| Compound | Space group | Method | E_f [eV per atom] | experiment |
|---|---|---|---|---|
| orthorhombic BaBr2 | Pnma | PET-OMat (a learned potential that was trained on PBE), at its own relaxed structure and not DFT's | -2.23 | formation enthalpy -757.2 kJ/mol (quoted from a thermochemical compilation) |